{"compound": "ordered CuTa0.5Nb0.5O3", "space_group": "C2/m, monoclinic", "method": "HSE06", "volume [Å³ per atom]": 14.1}
{"compound": "Zn2Co2Si", "space_group": "P-3m1, trigonal", "method": "r²SCAN-L", "volume [Å³ per atom]": 12.9}
{"compound": "Cr3Si (trichromium silicide)", "space_group": "Pm-3n, cubic", "system": "(001)-plane biaxial strain: -3.6%", "experiment": "unstrained Cr3Si (Pm-3n): volume = 11.81 Å³/atom (diffraction)", "method": "r²SCAN", "volume [Å³ per atom]": 10.7}
{"compound": "ordered Ga0.5Al1.5NAs", "space_group": "P3m1, trigonal", "method": "r²SCAN", "volume [Å³ per atom]": 16.3}
{"compound": "InSbSe3", "space_group": "Cmc21, orthorhombic", "system": "+3% [100] uniaxial strain", "method": "LDA", "volume [Å³ per atom]": 25.6}
{"compound": "Nb4C2SnS", "space_group": "P-6m2, hexagonal", "method": "LDA", "volume [Å³ per atom]": 14.3}
{"compound": "GaAlIn2N3As", "space_group": "Pm, monoclinic", "method": "r²SCAN+SOC", "volume [Å³ per atom]": 15.6}
{"compound": "MgCd3OTe3", "space_group": "Pm", "method": "HSE06", "volume [Å³ per atom]": 28.9}
{"compound": "ScRbC2O6", "space_group": "R-3, rhombohedral", "method": "SevenNet-0 (machine-learned potential)", "volume [Å³ per atom]": 14.2}
{"compound": "In4ZnN4S", "space_group": "R3m, rhombohedral", "system": "(0001)-plane biaxial strain: -1%", "method": "PBEsol", "volume [Å³ per atom]": 15.9}
{"compound": "Mg5CaAs4", "space_group": "P-3m1, trigonal", "method": "PBEsol", "volume [Å³ per atom]": 21.9}
{"compound": "HfTa2C2", "space_group": "Immm", "method": "HSEsol", "volume [Å³ per atom]": 13.4}